Calculations on LaVI5O16 (P21/c) with BEEF-vdW yield a spin moment per V atom of 0.69 μB.
Measurements on Na2In2SiS6 (Cc) find a band gap of 3.27 eV (monoclinic). With HSEsol, we obtain for Na2In2SiS6 (Cc) a calculated minimum direct band gap of 3.48 eV.
Calculations on benitoite (BaTiSi3O9) with GGA-PBE yield a formation energy of -2.94 eV per atom.
Calculations on celestine (SrSO4) (Pnma) with RPBE yield a high-frequency dielectric constant ε∞ of 2.66.
In experiments on MnI2 (P-3m1), the formation enthalpy is -59.3 kcal/mol (298 K). With BLYP, we obtain for manganous iodide (MnI2) (P-3m1) (remark: it relaxed far from the starting structure) a formation energy of -0.48 eV per atom.
Calculations on La-4310 (La4Ni3O10) (Cmce) with vdW-DF-cx yield a net magnetic moment μ of 0.00 Bohr magnetons per atom.
Experimentally, CoO (Fm-3m) has a highest zone-centre phonon of 335.2 cm⁻¹ (295 K, infrared reflectivity). With AM05, we obtain for cubic cobaltous oxide (Fm-3m) (remark: without LO-TO splitting) a top zone-centre optical mode of 358 1/cm.
In experiments on Fe3C (Pnma), the volume is 9.70 Å³/atom (300 K, diffraction). With rev-vdW-DF2, we obtain for cementite (triiron carbide) (Pnma) an average volume per atom of 9.3 Å3/atom.
Experiment gives ZnF2 (P42/mnm) a formation enthalpy of -764.4 kJ/mol (298 K, fluorine bomb calorimetry). With MACE-MPA-0 (a learned potential that was trained on PBE), at its own relaxed structure and not DFT's, we obtain for rutile zinc(II) fluoride (P42/mnm) a formation energy of -2.29 eV per atom.
Experimentally, GeSe (Pnma) has a smallest direct gap of 1.15 eV (single crystal, room-temperature absorption). With CAM-B3LYP, we obtain for orthorhombic germanium(II) selenide (after r2SCAN+rVV10 structural relaxation) a calculated minimum direct band gap of 3.84 eV.
Measurements on InAs (F-43m) find a zone-centre TO phonon of 217 cm⁻¹ (zincblende). Calculations on indium monoarsenide (InAs) with HSE06+D3 yield a νTO(Γ) of 225 1/cm.
With r2SCAN0, we obtain for 1T-vanadous chloride an average volume per atom of 23.0 Å3/atom.